optB88-vdW run on SiO2 (Pccn), +1% biaxial strain in the (100) plane finished: volume per atom = 14 Å3/atom; vs lab value: unstrained SiO2 (P3121): volume = 12.62 Å³/atom (diffraction)
SevenNet-l3i5 (machine-learned potential) run on BaPbTiSnO6 (Aem2) finished: volume per atom = 15 Å3/atom
optB86b-vdW run on SrNbSbS6 (P312), +3% uniaxial strain along [0001] finished: volume per atom = 26 Å3/atom
DFT (PBE) run on NiCo2SiGe (P-6m2), -3% biaxial strain in the (0001) plane finished: volume per atom = 12 Å3/atom
DFT (PBEsol) run on Ti3Nb2Cr3N8 (Pm), +1.2% biaxial strain in the (010) plane finished: volume per atom = 9 Å3/atom
r2SCAN meta-GGA run on anhydrite (CaSO4) (Cmcm) finished: volume per atom = 13 Å3/atom; vs lab value: volume = 12.73 Å³/atom (diffraction)
EAM (force field) run on ferrite (Fe) finished: volume per atom = 12 Å3/atom; vs lab value: volume = 11.78 Å³/atom (diffraction)
PBE+U run on Gd2AsP5 (C2/m) finished: volume per atom = 20 Å3/atom
PET-OMAD-S (machine-learned potential) run on TiNbRu4Al2 (P4/mmm), +2% biaxial strain in the (001) plane finished: volume per atom = 14 Å3/atom
DFT-LDA run on Janus SnSSe (P3m1), -0.75% biaxial strain in the (0001) plane finished: volume per atom = 23 Å3/atom
DFT (PBE) run on InAlSe3 (P63/mmc) finished: volume per atom = 25 Å3/atom
MACE-MPA-0+D3(BJ) (machine-learned potential) run on KO (P-62m) finished: volume per atom = 18 Å3/atom; vs lab value: KO (Cmce): volume = 19.10 Å³/atom (diffraction)
PET-OMAD-S (machine-learned potential) run on AuCuSn2 (P-3m1) finished: volume per atom = 20 Å3/atom
DFT (PBE) run on cubic perovskite PbMoO3 (Pm-3m) finished: volume per atom = 13 Å3/atom
GFN1-xTB (tight binding) run on Sn (Ia-3) finished: volume per atom = 30 Å3/atom; vs lab value: Sn (I41/amd): volume = 27.05 Å³/atom (diffraction)
PET-OMAD-S (machine-learned potential) run on Mo3Ti4N7 (C2/m) finished: volume per atom = 10 Å3/atom
rigid-ion Morse (force field) run on ScAlO3 (R32), R32 order with 75% unlike pairs finished: volume per atom = 10 Å3/atom; vs lab value: ScAlO3 (Pnma): volume = 9.30 Å³/atom (283 K, diffraction)
PET-MAD-S 1.6 (machine-learned potential) run on Zn2GeSiN4 (P21), +1% biaxial strain in the (001) plane finished: volume per atom = 11 Å3/atom
MACE-MPA-0 (machine-learned potential) run on NbO2 (I41/amd) finished: volume per atom = 13 Å3/atom; vs lab value: NbO2 (I41/a): volume = 11.72 Å³/atom (diffraction)
DFT-LDA run on CsCl-type RuGa finished: volume per atom = 13 Å3/atom; vs lab value: volume = 13.64 Å³/atom (diffraction)
r²SCAN+D3(BJ) run on Sc3SbTe6 (R3m) finished: volume per atom = 31 Å3/atom
DFT (PBE) run on Ni3Fe (Pmmn), +2% biaxial strain in the (001) plane finished: volume per atom = 11 Å3/atom; vs lab value: unstrained Ni3Fe (Pm-3m): volume = 11.14 Å³/atom (diffraction)
PET-MAD-S 1.6 (machine-learned potential) run on Pb4S2SeTe (P2/m), -0.5% biaxial strain in the (001) plane finished: volume per atom = 29 Å3/atom
DFT (PBEsol) run on fcc Er finished: volume per atom = 30 Å3/atom; vs lab value: Er (P63/mmc): volume = 30.64 Å³/atom (diffraction)
DFT (PBEsol) run on Hf2ZrTiO8 (C222), +3.6% biaxial strain in the (001) plane finished: volume per atom = 14 Å3/atom
SevenNet-0 (machine-learned potential) run on MnP-type PtGe (Pnma), +1% biaxial strain in the (001) plane finished: volume per atom = 17 Å3/atom; vs lab value: unstrained PtGe (Pnma): volume = 16.14 Å³/atom (diffraction)
PET-OMAD-S (machine-learned potential) run on Ge3Si3N8 (R-3m), +1.2% uniaxial strain along [0001] finished: volume per atom = 9 Å3/atom
MACE-MPA-0 (machine-learned potential) run on Cd3Hg2Te5 (R3m), +1% biaxial strain in the (100) plane finished: volume per atom = 37 Å3/atom
GFN1-xTB (tight binding) run on SiSn (Cm) finished: volume per atom = 27 Å3/atom
MACE-MPA-0 (machine-learned potential) run on epsilon-Ag3Sn, +2.4% biaxial strain in the (001) plane finished: volume per atom = 20 Å3/atom; vs lab value: unstrained Ag3Sn (Pmmn): volume = 18.49 Å³/atom (diffraction)
DFT (PBEsol) run on LaPdSn (F-43m) finished: volume per atom = 26 Å3/atom
MACE-MPA-0 (machine-learned potential) run on PbCuHfO4 (I4mm) finished: volume per atom = 14 Å3/atom